Computed values

D03 triiron aluminide was studied in r²SCAN+SOC, where its N(E) within ~0.2 eV of E_F equals 0.928 states/eV per atom, its largest local spin magnetic moment μ_spin equals 2.624 Bohr magnetons and its max. abs. orbital moment on a single atom equals 0.075 Bohr magnetons. Experimentally, it has an ordered moment of 2.18 μB (for Fe).

Within HISS, Sr2Au3Ge (R-3m) is found to have a N(E) within ~0.2 eV of E_F of 0.403 states/eV per atom.

TiMo2Se6 (P3m1) (-0.5% biaxial strain in the (0001) plane) was studied in rVV10, where its N(E) within ~0.2 eV of E_F equals 0.198 states/eV per atom, its energy relative to the unstrained structure equals 0.595 meV atom⁻¹ and its ⟨σ_∥⟩ (tension positive) equals -0.909 GPa.

Within rVV10, Au2In2B (Immm) is found to have a N(E) within ~0.2 eV of E_F of 0.307 states/eV per atom.

Within rev-vdW-DF2, HfTiNb8 (Cmmm) is found to have a N(E) within ~0.2 eV of E_F of 1.602 states/eV per atom.

Within r2SCAN meta-GGA, Sc2Ge (P63/mmc) is found to have a N(E) within ~0.2 eV of E_F of 1.332 states/eV per atom.

Within WC, ScAuSn (P63mc) is found to have a N(E) within ~0.2 eV of E_F of 0.248 states/eV per atom.

Sn4PbGeSi2 (Cm) (+3% biaxial strain in the (001) plane, other dimensions held) was studied in HSE06 hybrid DFT, where its N(E) within ~0.2 eV of E_F equals 0.048 states/eV per atom, its energy relative to the unstrained structure equals 18.77 meV atom⁻¹ and its ⟨σ_∥⟩ (tension positive) equals 3.128 GPa.

HfV4W (F-43m) was studied in optB88-vdW, where its N(E) within ~0.2 eV of E_F equals 1.536 states/eV per atom.

Within r2SCAN meta-GGA, Sn2Te (P6_3/mmc) (on the lattice of Pt2Te) is found to have a N(E) within ~0.2 eV of E_F of 0.449 states/eV per atom, a Drude ħω_p (rms average over x, y and z) of 9.304 eV, an in-plane Drude plasma frequency of 8.583 eV, a c-axis Drude plasma frequency of 10.60 eV, a direction-averaged resistivity scaling figure of merit (ρ_0λ) of 7.593 10⁻¹⁶ Ω m² and a ρλ perpendicular to the c-axis of 8.517 10⁻¹⁶ Ω m².

SnHg3SeTe3 (R3m) was studied in vdW-DF3-opt2, where its N(E) within ~0.2 eV of E_F equals 0.347 states/eV per atom.

Within HSE12s, ZrRh2 (Fd-3m) is found to have a N(E) within ~0.2 eV of E_F of 0.848 states/eV per atom.